Simulation summary

- NiZrBr6 in P-31m: r2SCAN+U+rVV10 largest spin moment within a sphere 1.61 μB
- Cr4Fe in C2/m, monoclinic: r2SCAN meta-GGA largest spin moment within a sphere 2.41 μB
- CuAs2O6 in C2/m, monoclinic: r2SCAN+U largest spin moment within a sphere 0.78 μB
- β-Tl4CrI6: r2SCAN+U+rVV10 largest spin moment within a sphere 3.73 μB, best other order less best altermagnet -1.3 meV per magnetic atom
- MoFeAs in Pnma, orthorhombic: r2SCAN meta-GGA largest spin moment within a sphere 1.69 μB, best other order less best altermagnet -9.1 meV per magnetic atom
- Mn3FeP2 in Pmc2_1, orthorhombic: r2SCAN meta-GGA largest spin moment within a sphere 3.34 μB, best other order less best altermagnet -32 meV per magnetic atom
- MnSnWO6 in P-31c, trigonal: r2SCAN+U largest spin moment within a sphere 4.34 μB, mean spin splitting in the top 1 eV of filled states 0.014 eV, mean spin splitting in the bottom 1 eV of empty states 0.011 eV
- Sc5CoRh2 in Pbam, orthorhombic: r2SCAN meta-GGA largest spin moment within a sphere 1.00 μB, best other order less best altermagnet -6.4 meV per magnetic atom
- SrFeZr2N4 in Cmcm, orthorhombic: r2SCAN meta-GGA largest spin moment within a sphere 2.79 μB
- La8CoIn2 in C2/m, monoclinic: r2SCAN meta-GGA largest spin moment within a sphere 0.62 μB
- NiGa2S4 in P-3m1, trigonal: r2SCAN+rVV10 largest spin moment within a sphere 1.41 μB
- Gd2MgPtO6 in P2_1/c, monoclinic: r2SCAN meta-GGA largest spin moment within a sphere 6.85 μB, best other order less best altermagnet -0.5 meV per magnetic atom
- CrAl4 in I4/m, tetragonal: r2SCAN meta-GGA largest spin moment within a sphere 2.77 μB
- Y3FePd12 in P4/mmm, tetragonal: r2SCAN meta-GGA largest spin moment within a sphere 3.62 μB
- Sr3Cu2Fe2O5Se2 in I4/mmm: r2SCAN meta-GGA largest spin moment within a sphere 3.59 μB; vs experimental value: ordered moment 3.6 μB (for Fe, 2 K, neutron powder diffraction)
- MnSiB in P21/m: r2SCAN meta-GGA largest spin moment within a sphere 0.58 μB
- FeRh2Zn in P4/mmm, tetragonal: r2SCAN meta-GGA largest spin moment within a sphere 3.46 μB
- TaVIr2 in P4/mmm, tetragonal: r2SCAN meta-GGA largest spin moment within a sphere 1.39 μB
- CrMnGa in I4mm: r2SCAN meta-GGA largest spin moment within a sphere 3.50 μB
- Ca2FeNbO6 in P21/c: r2SCAN+U largest spin moment within a sphere 4.01 μB, best other order less best altermagnet -13 meV per magnetic atom
- Ni3(SeO3)3·H2O in P-1, triclinic: r2SCAN+U largest spin moment within a sphere 1.72 μB; vs experimental value: ordered moment 2 μB (triclinic selenite hydrate, for Ni, 2 K, neutron powder diffraction)
- Zn3Cr4(PO4)6 in P-1: r2SCAN+U largest spin moment within a sphere 2.37 μB
- V2MnGa in Immm, orthorhombic: r2SCAN meta-GGA largest spin moment within a sphere 3.04 μB
- ZnFeO(PO4) in Cc, monoclinic: r2SCAN+U largest spin moment within a sphere 3.92 μB, best other order less best altermagnet -1.7 meV per magnetic atom
- Co2(TeO3)F2 in Pnma, orthorhombic: r2SCAN+U largest spin moment within a sphere 2.62 μB, mean spin splitting in the top 1 eV of filled states 0.014 eV, mean spin splitting in the bottom 1 eV of empty states 0.012 eV, best other order less best altermagnet 0.3 meV per magnetic atom
- Ba2MnO4 in Pnma, orthorhombic: r2SCAN+U largest spin moment within a sphere 2.30 μB, best other order less best altermagnet -5.2 meV per magnetic atom
- CoRuIr6 in P4/mmm: r2SCAN meta-GGA largest spin moment within a sphere 2.08 μB
- Mn5Pd6In in P2/m, monoclinic: r2SCAN meta-GGA largest spin moment within a sphere 4.18 μB
- MgCoTeO6 in P-31c: r2SCAN+U largest spin moment within a sphere 0.93 μB
- VIrGa in P-62m, hexagonal: r2SCAN meta-GGA largest spin moment within a sphere 0.83 μB
- RbKFe2Cl8 in C2/m, monoclinic: r2SCAN+U+rVV10 largest spin moment within a sphere 3.91 μB
- Ba3SrIn2 in Pmc21: r2SCAN meta-GGA largest spin moment within a sphere 0.17 μB